Calculated properties

With r2SCAN+rVV10, we obtain for Ca3MgSn3 (space group C2/m) a bulk modulus K of 43 GPa. With r2SCAN+rVV10, we obtain for alpha-Ge a bulk modulus K of 74 GPa. Experimentally, it has a bulk modulus of 77.8 GPa (single crystal, 298 K, from single-crystal stiffnesses). With r²SCAN, we obtain for Sc5Te2 (space group Cmcm) a bulk modulus K of 70 GPa. With r2SCAN+rVV10, we obtain for antiperovskite Sc3PbB a bulk modulus K of 86 GPa. Calculations on VCo4Be3 (space group P4/mmm) with r²SCAN yield a bulk modulus K of 229 GPa. With r²SCAN, we obtain for In31RuO32 (space group I4mm) a bulk modulus K of 97 GPa. With r²SCAN, we obtain for Ti2Sn (space group P-62m) a bulk modulus K of 110 GPa. With r²SCAN, we obtain for Ca5(BO3)3F (space group Cm) a bulk modulus K of 96 GPa. Calculations on Cs2NaRhF6 (space group Fm-3m) with r2SCAN+rVV10 yield a bulk modulus K of 48 GPa. With r2SCAN+rVV10, we obtain for Sc8C3OS4 (space group R-3m) a bulk modulus K of 136 GPa. With r²SCAN, we obtain for Sm2Ir2Ga (space group Immm) a bulk modulus K of 126 GPa. Calculations on B2 LaMg with r²SCAN yield a bulk modulus K of 34 GPa. With r²SCAN, we obtain for Ti2Rh3Cu (space group P-3m1) a bulk modulus K of 214 GPa. Calculations on LaNiRuB2 (space group I-4m2) with r²SCAN yield a bulk modulus K of 133 GPa. With r2SCAN+U, we obtain for Ho8Cr7TeO32 (space group I222) a bulk modulus K of 142 GPa. With GGA-PBEsol, we obtain for ScC (space group Pnma) a bulk modulus K of 162 GPa. Calculations on MoMn3B4 (space group Pm) with r²SCAN yield a bulk modulus K of 224 GPa. With r2SCAN+rVV10, we obtain for Mg2Zn3SeS4 (space group I-4m2) a bulk modulus K of 70 GPa. Calculations on Lu7ZrW8O32 (space group P1) with r2SCAN+U yield a bulk modulus K of 176 GPa. Calculations on beta-Nb2N with r²SCAN yield a bulk modulus K of 271 GPa. Calculations on Bi12In3CrO28 (space group P1) with r²SCAN yield a bulk modulus K of 75 GPa. With r²SCAN, we obtain for MgZr8 (space group Cmcm) a bulk modulus K of 88 GPa. With r²SCAN, we obtain for Zr5TaC6 (space group C2/m) a bulk modulus K of 248 GPa. With r2SCAN+rVV10, we obtain for CuHg2AlTe4 (space group I-42m) a bulk modulus K of 50 GPa. With r²SCAN, we obtain for BaCaMg2P2F2 (space group P4/nmm) a bulk modulus K of 56 GPa. Calculations on Rb3BaNb4(PO4)8 (space group C2/m) with GGA-PBEsol yield a bulk modulus K of 33 GPa. Calculations on SrCuBi (space group P63/mmc) with r²SCAN yield a bulk modulus K of 46 GPa. With r2SCAN+rVV10, we obtain for CrF3 (space group R-3c) a bulk modulus K of 51 GPa. In the lab, CrF3 (R-3c) shows a bulk modulus of 29.2 GPa (high-pressure neutron powder diffraction). Calculations on Tb2Pt2Pb (space group P4/mbm) with r²SCAN yield a bulk modulus K of 105 GPa. With r2SCAN+rVV10, we obtain for MgB7 (space group Imma) a bulk modulus K of 192 GPa. With GGA-PBEsol, we obtain for Sc4TeS2 (space group Cmcm) a bulk modulus K of 92 GPa. With r2SCAN+U, we obtain for Li24Mn3SnCl32 (space group I4/mmm) a bulk modulus K of 30 GPa.